Computed values

Within revTPSS, SnWO5 [Pmc21, no. 26] (remark: doubtful) is found to have an orientationally averaged effective hole mass (harmonic average) of 5.108 m₀. Within r2SCAN meta-GGA, Ru9Pt [P-6m2, no. 187] (under 4.5 GPa pressure) is found to have a relative volume variation of -1.325 %. Within r2SCAN meta-GGA, wurtzite AlAs [P63mc, no. 186] is found to have an average volume per atom of 22.9 A^3/atom. Measurements on AlAs (F-43m) find a volume of 22.67 Å³/atom (diffraction). NdVZn5 [Pnma, no. 62] was studied in DFT (PBE), where its E_form equals -0.15 eV atom⁻¹. Within MACE-MPA-0+D3(BJ) (machine-learned potential), MgZn5O6 [R3, no. 146] ((10-10)-plane biaxial strain: +3%, cell clamped out of plane) is found to have a strain-induced change in total energy of 19.03 meV/atom and a half-trace of the in-plane stress tensor (compression negative) of 7.824 GPa. In3Ga2P2As3 [R3m, no. 160] (under 2 GPa pressure) was studied in r2SCAN meta-GGA, where its lattice parameter along the a axis equals 4.092 angstrom, its length of lattice vector c equals 50.44 angstrom, its density equals 5.247 g/cc, its mean NN distance equals 2.463 angstrom, its minimum first-shell distance around As equals 2.484 angstrom and its longest As bond length in the first coordination shell equals 2.613 angstrom. AuBe [Pm-3m, no. 221] was studied in DFT (PBEsol), where its density equals 13.46 g/cc, its mean NN distance equals 2.546 angstrom, its lattice parameter along the a axis equals 2.940 angstrom and its minimum pair distance r_min around Au sites equals 2.546 angstrom. hcp Au (+1% isotropic strain within the (11-20) plane) was studied in DFT (PBE), where its lowest Γ-point phonon frequency excluding acoustic modes (imaginary reported as negative) equals 33.11 cm^-1. Within r2SCAN meta-GGA, B-alpha CsSnI3 (-1.6% uniaxial deformation along [001]) is found to have a density of 4.370 g/cc, a mean NN distance of 3.356 angstrom, a minimum first-shell distance around I of 3.071 angstrom, a longest I bond length in the first coordination shell of 3.127 angstrom and an average transverse strain of 0.186 %. PtCuGe2 [Pnnm, no. 58] was studied in PET-OMat-S (machine-learned potential), where its Hill shear modulus equals 33.53 GPa and its E_Hill equals 92.32 GPa. Within DFT-LDA, In3GaSb2Bi2 [Cm, no. 8] is found to have an average volume per atom of 33.5 A^3/atom. wurtzite AlN [P63mc] (on the lattice of GaN) was studied in DFT (PBEsol), where its lowest Γ-point phonon frequency excluding acoustic modes (imaginary reported as negative) equals 233.3 cm^-1, its mean clamped-ion dielectric constant equals 4.753, its static refractive index n(0) averaged over directions equals 2.180 and its extraordinary minus ordinary refractive index equals 0.059. Experiment gives unstrained AlN (P63mc) an electronic permittivity of 4.6. Experiment gives unstrained AlN (wurtzite, P63mc) a refractive index of 2.1 (at 555 nm, 300 K). zinc-blende ZnS (-1.2% isotropic strain within the (001) plane) was studied in HSE06 hybrid DFT, where its calculated band-gap energy equals 3.48 eV. In experiments on unstrained ZnS (cubic, F-43m), the band gap is 3.8 eV (single crystal). InAlSe3 [P63/mmc] was studied in DFT (PBEsol), where its average volume per atom equals 24.1 A^3/atom. Zn2Hg2SeTe3 [Pmm2, no. 25] was studied in Stillinger-Weber (force field), where its bulk modulus equals 50 GPa. Within DFT (PBEsol), CoAgGe2 [Pmn21] (at 3 GPa) is found to have a longest Ag bond length in the first coordination shell of 2.820 angstrom and a relative volume variation of -2.312 %. IrAgCu4 [Pm] was studied in DFT (PBEsol), where its E_form equals 0.11 eV atom⁻¹. SnBr4 [P-43m, no. 215] was studied in HSE06@PBE, where its calculated minimum vertical band gap equals 3.071 eV. Within HSE06 hybrid DFT, Sr2HfFeO6 [Fm-3m, no. 225] is found to have a calculated band-gap energy of 0.00 eV. MnPtNi6 [P4/mmm, no. 123] ([110] axis strained by +2%, remaining dimensions unchanged) was studied in DFT (PBEsol), where its mean NN distance equals 2.497 angstrom, its minimum first-shell distance around Ni equals 2.492 angstrom and its longest Ni bond length in the first coordination shell equals 2.563 angstrom. An atomically thin sheet of TaWSe4 (+2.25% equibiaxial in-plane strain) was studied in DFT-LDA, where its electronic DOS in a window of about ±0.2 eV centered on the Fermi energy equals 0.502 states/eV per atom. Cd5Hg3S7Se [R3m, no. 160] was studied in PET-OMat-S (machine-learned potential), where its lowest Γ-point phonon frequency excluding acoustic modes (imaginary reported as negative) equals 16.61 cm^-1. Within DFT (PBEsol), SnGeSeTe [P4/mmm, no. 123] is found to have a lattice parameter along the a axis of 4.239 angstrom, a length of lattice vector c of 5.901 angstrom, a density of 6.231 g/cc and a mean NN distance of 2.951 angstrom. Ni7Si4 [P-6m2, no. 187] was studied in r2SCAN meta-GGA (remark: doubtful: it includes the strain energy of another functional's geometry), where its E_form equals -0.43 eV atom⁻¹. Within DFT-LDA, Cd2STe [P3m1] (+3% biaxial strain in the (0001) plane) is found to have an average volume per atom of 29.8 A^3/atom. Cs2CdSe2O6 [R-3m, no. 166] was studied in revTPSS, where its E_form equals -1.26 eV atom⁻¹. Ge2SbInS5 [P3m1, no. 156] (at the lattice parameters of Ge2SbGaS5) was studied in rev-vdW-DF2, where its mean NN distance equals 2.621 angstrom and its average In-site bond length (6 nearest neighbors) equals 2.656 angstrom. Mg4MnO5 [R-3m, no. 166] (-0.8% uniaxial deformation along [0001]) was studied in PBEsol+U, where its maximum spin magnetic moment on a single atom equals 4.637 Bohr magnetons. Within PET-OMat-S (machine-learned potential), Fe5CoNi4 [C2/m, no. 12] is found to have a bulk modulus of 162 GPa. ScRuGe2 [Fm-3m, no. 225] was studied in SevenNet-0 (machine-learned potential), where its C11 equals 147.5 GPa, its C12 equals 145.3 GPa and its C44 equals -22.47 GPa. Na3YBr6 [Fm-3m] (at 4 GPa) was studied in r2SCAN meta-GGA, where its lattice parameter along the a axis equals 10.61 angstrom, its density equals 3.542 g/cc, its mean NN distance equals 2.857 angstrom, its minimum first-shell distance around Y equals 2.680 angstrom, its longest Y bond length in the first coordination shell equals 2.680 angstrom and its relative volume variation equals -13.33 %. L1₀-ordered AuAg (-3% uniaxial deformation along [100]) was studied in EAM (force field), where its lowest Γ-point phonon frequency excluding acoustic modes (imaginary reported as negative) equals 93.54 cm^-1.